Calculations on Gd2C [R-3m] (-1% uniaxial strain along [0001]) with r2SCAN yield a magnetic moment of 5.2 μB per atom. As measured, unstrained Gd2C (anti-CdCl2-type layered rhombohedral, R-3m) has a saturation moment per atom of 5.2 μB (single crystal, 2 K, vibrating sample magnetometry).